{"formula": "zinc acetylide", "sg": "P-3m1", "xc": "LDA", "formation energy [eV per atom]": 0.1}
{"formula": "ilmenite iron(II) titanate", "sg": "R-3", "xc": "r2SCAN", "largest atomic moment [μB]": 3.51, "magnetisation [T]": 0.91, "lead of parallel spins over the best other order [meV per magnetic atom]": 24, "measured": "ordered moment = 4 μB (for Fe, approximate, neutron diffraction)"}
{"formula": "In2CaP2", "sg": "P6_3/mmc", "case": "gap: HSE06, wavelength: 589, thickness: 500", "xc": "r2SCAN", "calculated Kane energy of the transition across the least direct gap [eV]": 3.65}
{"formula": "Al4ZnCdZr2", "sg": "P4/mmm", "xc": "r2SCAN", "phonon-limited resistivity at 300 K [μΩ cm]": 7}
{"formula": "SnAgNaO3", "sg": "C2/m", "xc": "r2SCAN", "shear modulus [GPa]": 39, "Young's modulus [GPa]": 103}
{"formula": "MgRh4Al3", "sg": "Im-3m", "xc": "PBEsol", "phonon-limited resistivity at 300 K along the best direction [μΩ cm]": 2.97, "ratio of the highest to the lowest resistivity by direction": 1.00, "resistivity at 300 K of a square wire 8 nm wide [μΩ cm]": 27.9}
{"formula": "BeSrSi", "sg": "P6_3/mmc", "xc": "r²SCAN+rVV10", "volume [Å³ per atom]": 21}
{"formula": "PdLuGe", "sg": "P-62m", "xc": "r2SCAN", "magnetic moment [μB per atom]": 0.0}
{"formula": "GaNaRb2Sb2", "sg": "Ibam", "xc": "r²SCAN+rVV10 with independent particles and G0W0's gap, where absorption reaches 1 per μm", "remark": "by direct transitions alone, 0.31 eV above the indirect gap", "photon energy at which absorption reaches 1 per μm [eV]": 1.92}
{"formula": "MgI2·2H2O", "sg": "C2/m", "xc": "the Bethe-Salpeter equation (on r²SCAN's bands)", "total oscillator strength of the first bright exciton [per nm³]": 1.47, "binding energy of the lowest singlet exciton by the Bethe-Salpeter equation [eV]": 0.480, "height of the first bright exciton above the lowest singlet [meV]": 0.000}
{"formula": "O3-sodium cobalt oxide", "xc": "r2SCAN", "density [g/cm³]": 5.10, "energy above competing phases [meV/atom]": -52, "cohesive energy [eV/atom]": 4.46}
{"formula": "SrGeS2", "sg": "P21", "xc": "r2SCAN", "change of the mean refractive index with pressure [10⁻³ per GPa]": 40.08, "largest stress-optic coefficient [per TPa]": 34.66, "largest acousto-optic figure of merit for longitudinal sound [10⁻¹⁵ s³/kg]": 113.74, "largest Brillouin figure n⁷p²/ρv [10⁻⁹ m² s/kg]": 5538.4}
{"formula": "CdIrKH6", "sg": "F-43m", "xc": "HSE06", "calculated least direct gap [eV]": 4.62}
{"formula": "antimony selenoiodide", "sg": "P3m1", "xc": "HSE06", "calculated band gap [eV]": 1.6, "measured": "SbSeI (Pnma): band gap = 1.7 eV (powder, diffuse reflectance)"}
{"formula": "bismuth oxide iodide", "sg": "Pnma", "xc": "r²SCAN+rVV10", "lowest optical vibration at Γ [cm⁻¹]": 30, "highest vibration at Γ, with the longitudinal shift [cm⁻¹]": 550, "mean frequency of the polar vibrations [cm⁻¹]": 66}
{"formula": "SnNaK", "sg": "P6_3/mmc", "xc": "r²SCAN+rVV10", "volume [Å³ per atom]": 31}